formula, space group, system, method, remark, calculated energy band gap [eV], measured
In3LiP2Te2, "P-4m2, No. 115", -, HSE06 hybrid DFT, -, 1.50, -
C22H12Te4, "P-1, No. 2", -, HSE06+D3(BJ), doubtful: the cell isn't fully relaxed, 1.40, -
C20H20F6O4PS12, "P-1, No. 2", at p = 6 GPa, r2SCAN+D3(BJ), -, 0.00, -
Br4Np, "I4_1/amd, No. 141", "(100) plane strained biaxially by +2.25%, remaining dimensions unchanged", r2SCAN meta-GGA, -, 0.51, -
Br6GeMn2, "P-31m, No. 162", -, PBEsol+DMFT, -, 3.54, -
Ir2LaSiSn, "I4mm, No. 107", -, r2SCAN meta-GGA, -, 0.00, -
orthorhombic SiS2, Ibam, -1.5% biaxial strain in the (010) plane, HSE06+D3, -, 4.00, -
AsB4NP2, "P3m1, No. 156", at p = 10 GPa, HSE06 hybrid DFT, -, 0.55, -
Ga4GePb4S12, "P-42_1c, No. 114", +2.4% isotropic strain within the (001) plane, DD-PBE0, -, 3.31, unstrained Ga4GePb4S12 (P-421c): band gap = 2.28 eV (optical absorption edge)
MnN2Si, "R-3m, No. 166", with the lattice vectors of MnCN2, DFT (PBEsol), -, 0.00, "unstrained MnN2Si (Pna21): band gap = 3.5 eV (powder, diffuse reflectance)"
Cd3HgTe4, "R3m, No. 160", -, r2SCAN meta-GGA, -, 0.51, "Cd0.75Hg0.25Te (alloy, F-43m): optical gap = 1.03 eV (film, electrodeposited, annealed at 300 C, optical absorption)"
AsBi2Cu4PSr4, "P-6m2, No. 187", -, DFT (PBEsol), -, 0.00, -
vacancy-ordered double perovskite Rb2SeBr6, Fm-3m, -, HSEsol, -, 2.47, -
FeIO, "P2/c, No. 13", -, BEEF-vdW, -, 0.19, -
S2Sn, "R-3m, No. 166", +0.5% isotropic strain within the (10-10) plane, rev-vdW-DF2, -, 1.12, "unstrained S2Sn (2H polytype, hexagonal layered, P-3m1): band gap = 2.48 eV (single crystal, 0 K, FTIR optical absorption)"
NbCo4Al3, I4/mmm, -, r2SCAN+rVV10, -, 0.00, -
C10H18Br2N4S2Sn, P-1, at 1.5 GPa, SCAN0, -, 5.47, -
Hf2MnNi3, "R-3m, No. 166", -, DFT (PBEsol), -, 0.00, -
AlKSSe, "P-1, No. 2", "P-1-ordered, unlike-pair fraction 43%", HSE06 hybrid DFT, -, 3.99, -
Bi2CaSr2, "Cmc2_1, No. 36", -, r2SCAN meta-GGA, doubtful: it relaxed to a cell whose proportions differ from the given one's by over 8%, 1.25, -
Al3As6Ga4N, "R3m, No. 160", -, GW (G₀W₀@HSE06), -, 0.64, -
CaSe3Zr, "Pnma, No. 62", -, HSE03, -, 0.84, -
Ta4V5, "I4/mmm, No. 139", -, WC, -, 0.00, -
Hg2S3Sn4Te3, "Pm, No. 6", at p = 2 GPa, HSE06 hybrid DFT, -, 0.80, -